| Crystal | Symmetry | Case | Theory | Remark | Result | experiment |
|---|---|---|---|---|---|---|
| WO$_{3}$ | I-42d | - | HSEsol | - | heat of formation -2.15 eV per atom | WO3 (yellow, P21/c): formation enthalpy = -840 kJ/mol (298 K) |
| Cr$_{4}$C$_{3}$ | Cmmm | - | r²SCAN | - | mass per unit volume 5.97 g/cm^3; ΔE vs. competing phases 73 meV/atom; cohesive energy 5.19 eV per atom | - |
| InGaAs2 | I-42d | - | the study of doping limits (r2SCAN, against HSE06's band edges) | - | p-type Fermi level limit above E$_{v}$ -0.67 eV; depth of the n-type pinning level below the bottom of the conduction band -0.87 eV | - |
| In$_{2}$SiO$_{5}$ | P-1 | - | r2SCAN+rVV10 | - | net spin moment 0.00 μ_B/atom | - |
| Al$_{2}$Cu$_{3}$Ba | Cmcm | - | r²SCAN | - | volume 18.7 Å^3/atom | - |
| SrSO$_{4}$ | Cmcm | - | r²SCAN | - | mass per unit volume 3.50 g/cm^3; ΔE vs. competing phases 9 meV/atom; cohesive energy 5.10 eV per atom | SrSO4 (celestite, Pnma): density = 4 g/cm³ (specific gravity) |
| (100) SnCsCl$_{3}$ surface | Pnma | - | r2SCAN+rVV10 | - | IP 5.24 eV | SnCsCl3 (Pm-3m): ionisation energy = 6.44 eV (film, UPS aligned with DFT DOS) |
| Ca2SnAsS6O24 | R3 | - | r2SCANh | - | calculated band-gap energy 2.63 eV | - |
| MgTiO2 | P-6m2 | - | HSE | - | calculated minimum direct band gap 2.15 eV | - |
| W$_{8}$Cr$_{2}$N$_{11}$ | Cmmm | - | r²SCAN | - | heat of formation -0.32 eV per atom | - |
| ZrHfY$_{3}$RbO$_{9}$ | P2$_{1}$/m | - | GGA-PBEsol | - | volume 13.9 Å^3/atom | - |
| BaMg2AsN | Cmcm | - | r²SCAN | - | mass per unit volume 4.37 g/cm^3; ΔE vs. competing phases 205 meV/atom; cohesive energy 3.51 eV per atom | - |
| Si$_{4}$O$_{8}$Se | P1 | - | r²SCAN | - | mass per unit volume 2.59 g/cm^3; ΔE vs. competing phases 16 meV/atom; cohesive energy 6.15 eV per atom | - |
| Li2Mo3Se4 | P1 | - | r²SCAN | - | heat of formation -0.90 eV per atom | - |
| NbTiN$_{2}$ | P6$_{3}$/mmc | - | r²SCAN | - | mass per unit volume 6.94 g/cm^3; cohesive energy 6.77 eV per atom; electronic density of states at the Fermi level N(E$_{F}$) 0.599 per eV per atom | - |
| HfSrO$_{3}$ | Pnma | - | DD-r2SCANH with spin-orbit coupling | - | calculated band-gap energy 6.84 eV | HfSrO3 (Pnma): band gap = 6.1 eV (film, spectroscopic ellipsometry) |
| In$_{5}$Mg$_{4}$ | Cmmm | - | r2SCAN+rVV10 | - | net spin moment 0.00 μ_B/atom | - |
| HfMgCu$_{2}$O$_{4}$ | P2/m | - | HSE | - | calculated minimum direct band gap 3.39 eV; calculated fundamental gap including spin–orbit effects 3.38 eV | - |
| PtCd$_{8}$Ag$_{16}$Ge$_{7}$S$_{32}$ | P1 | - | r2SCANh | - | heat of formation -0.44 eV per atom | - |
| cubic Laves phase Ni$_{2}$Yb | - | - | r²SCAN | - | net spin moment 0.00 μ_B/atom | - |
| Ni$_{2}$CaO$_{4}$ | Pbcm | - | HSE | - | heat of formation -1.64 eV per atom | - |
| PdSc$_{2}$Sb$_{2}$ | R3m | - | r2SCAN+rVV10 | - | mass per unit volume 6.35 g/cm^3; cohesive energy 4.79 eV per atom; electronic density of states at the Fermi level N(E$_{F}$) 0.223 per eV per atom | - |
| Cs4(NH2)2S | P4/mbm | (201) surface | r2SCAN+rVV10 | - | γ$_{surf}$ 0.06 J/m2 | - |
| Ti$_{6}$ThCeO$_{16}$ | Cm | - | r²SCAN | without LO-TO splitting | top zone-centre optical mode 882 1/cm | - |